Simulation summary

C2Hf2NTi (P-3m1, no. 164) was studied in r2SCAN (remark: without LO-TO splitting), where its highest-frequency Γ mode without LO–TO splitting equals 674 cm^-1. B1 FLi (+3% uniaxial strain along [001]) was studied in PBEsol (remark: without LO-TO splitting), where its highest-frequency Γ mode without LO–TO splitting equals 338 cm^-1. Measurements on unstrained FLi (Fm-3m) find a highest zone-centre phonon of 305.2 cm⁻¹. LiCuO2 (C2/m) was studied in PBEsol (remark: without LO-TO splitting), where its highest-frequency Γ mode without LO–TO splitting equals 652 cm^-1. Within PET-OMAD-S (machine-learned potential), SrGaSnH (P3m1) (remark: without LO-TO splitting) is found to have a highest-frequency Γ mode without LO–TO splitting of 1168 cm^-1. Mo3Ag (Cmmm) was studied in PBEsol (remark: without LO-TO splitting), where its highest-frequency Γ mode without LO–TO splitting equals 254 cm^-1. CuRu (P-6m2, no. 187) was studied in PET-MAD-S 1.6 (machine-learned potential) (remark: without LO-TO splitting), where its highest-frequency Γ mode without LO–TO splitting equals 244 cm^-1. fluorite-type CoSi2 (at 5 GPa) was studied in PBEsol (remark: without LO-TO splitting), where its highest-frequency Γ mode without LO–TO splitting equals 359 cm^-1. Within PBEsol, AgO2Y (P63/mmc, no. 194) (remark: without LO-TO splitting) is found to have a highest-frequency Γ mode without LO–TO splitting of 653 cm^-1. AlAs2B (P-4m2, no. 115) was studied in PBEsol (remark: without LO-TO splitting), where its highest-frequency Γ mode without LO–TO splitting equals 604 cm^-1. Within PET-OMAD-S (machine-learned potential), rock-salt PbSe (at 8 GPa) (remark: without LO-TO splitting) is found to have a highest-frequency Γ mode without LO–TO splitting of 101 cm^-1. As measured, PbSe (NaCl type, Fm-3m) at ambient pressure has a zone-centre TO phonon of 44 cm⁻¹ (77 K). InTe (Fm-3m) was studied in PBEsol (remark: without LO-TO splitting), where its highest-frequency Γ mode without LO–TO splitting equals 90 cm^-1. C2SiTa (P-4m2, no. 115) was studied in MACE-MPA-0 (machine-learned potential) (remark: without LO-TO splitting), where its highest-frequency Γ mode without LO–TO splitting equals 564 cm^-1. Within PET-OMAD-S (machine-learned potential), AgLaSb2 (P4/nmm, no. 129) (at 8 GPa) (remark: without LO-TO splitting) is found to have a highest-frequency Γ mode without LO–TO splitting of 183 cm^-1. Experiment gives AgLaSb2 (P4/nmm) at ambient pressure a highest zone-centre phonon of 151 cm⁻¹ (single crystal, 295 K, Raman). Within PET-OMAD-S (machine-learned potential), β-brass (CuZn) (Pm-3m) (remark: without LO-TO splitting) is found to have a highest-frequency Γ mode without LO–TO splitting of 205 cm^-1. zinc-blende GaSb (F-43m, no. 216) (at 2 GPa) was studied in PBEsol (remark: without LO-TO splitting), where its highest-frequency Γ mode without LO–TO splitting equals 232 cm^-1. As measured, GaSb (F-43m) has a highest zone-centre phonon of 226 cm⁻¹ (by Raman scattering, on a bulk sample). B2 AuY was studied in MACE-MPA-0 (machine-learned potential) (remark: without LO-TO splitting), where its highest-frequency Γ mode without LO–TO splitting equals 88 cm^-1. ordered Hf0.5Zr0.5N (P4/mmm, no. 123) (on the lattice of HfZrC2) was studied in PBEsol (remark: without LO-TO splitting), where its highest-frequency Γ mode without LO–TO splitting equals 447 cm^-1. Within vdW-DF2, CdCl4K2 (I4/mmm, no. 139) (remark: without LO-TO splitting) is found to have a highest-frequency Γ mode without LO–TO splitting of 244 cm^-1. L12 YPt3 (Pm-3m) (+2% biaxial strain in the (001) plane, other dimensions held) was studied in PET-OMAD-S (machine-learned potential) (remark: without LO-TO splitting), where its highest-frequency Γ mode without LO–TO splitting equals 184 cm^-1. Hf2N4NbTi (I-4m2, no. 119) was studied in PBEsol (remark: without LO-TO splitting), where its highest-frequency Γ mode without LO–TO splitting equals 574 cm^-1. rock-salt KBr (Fm-3m) was studied in PBEsol (remark: without LO-TO splitting), where its highest-frequency Γ mode without LO–TO splitting equals 113 cm^-1. Experimentally, KBr (Fm-3m) has a highest zone-centre phonon of 115 cm⁻¹ (film, far-infrared transmission). Within PBEsol, HfCu2In (Fm-3m) (remark: without LO-TO splitting) is found to have a highest-frequency Γ mode without LO–TO splitting of 175 cm^-1. Within PBEsol, C2K2MgO6 (R-3m, no. 166) (remark: without LO-TO splitting) is found to have a highest-frequency Γ mode without LO–TO splitting of 1433 cm^-1. Within LDA, Se2Sn3Te (P-3m1, no. 164) (remark: without LO-TO splitting) is found to have a highest-frequency Γ mode without LO–TO splitting of 155 cm^-1. B2 AuZn was studied in CHGNet 0.3.0 (machine-learned potential) (remark: without LO-TO splitting), where its highest-frequency Γ mode without LO–TO splitting equals 89 cm^-1. Within PET-OMAD-S (machine-learned potential), Al2N4ScY (R-3m, no. 166) (remark: without LO-TO splitting) is found to have a highest-frequency Γ mode without LO–TO splitting of 707 cm^-1. ordered AlAs0.5Sb0.5 (P-4m2, no. 115) (+2.4% uniaxial strain along [001]) was studied in PBEsol (remark: without LO-TO splitting), where its highest-frequency Γ mode without LO–TO splitting equals 356 cm^-1. SZr (P-6m2, no. 187) (on the lattice of TiS) was studied in optB88-vdW (remark: without LO-TO splitting), where its highest-frequency Γ mode without LO–TO splitting equals 439 cm^-1. CaCuN (P63/mmc, no. 194) was studied in PBEsol (remark: without LO-TO splitting), where its highest-frequency Γ mode without LO–TO splitting equals 284 cm^-1. Within PET-OMat-S (machine-learned potential), zinc-blende SiGe (F-43m) (-0.8% biaxial strain in the (001) plane) (remark: without LO-TO splitting) is found to have a highest-frequency Γ mode without LO–TO splitting of 404 cm^-1. In experiments on Si0.5Ge0.5 (diamond-type random alloy, Fd-3m), the highest zone-centre phonon is 490 cm⁻¹ (film, 300 K, Raman scattering). AlTiCN (R3m) was studied in MACE-MPA-0 (machine-learned potential) (remark: without LO-TO splitting), where its highest-frequency Γ mode without LO–TO splitting equals 677 cm^-1. Within PBE, rock-salt CaS (at 1 GPa) (remark: without LO-TO splitting) is found to have a highest-frequency Γ mode without LO–TO splitting of 224 cm^-1. Experimentally, CaS (Fm-3m) at ambient pressure has a highest zone-centre phonon of 229 cm⁻¹ (single crystal, infrared reflection).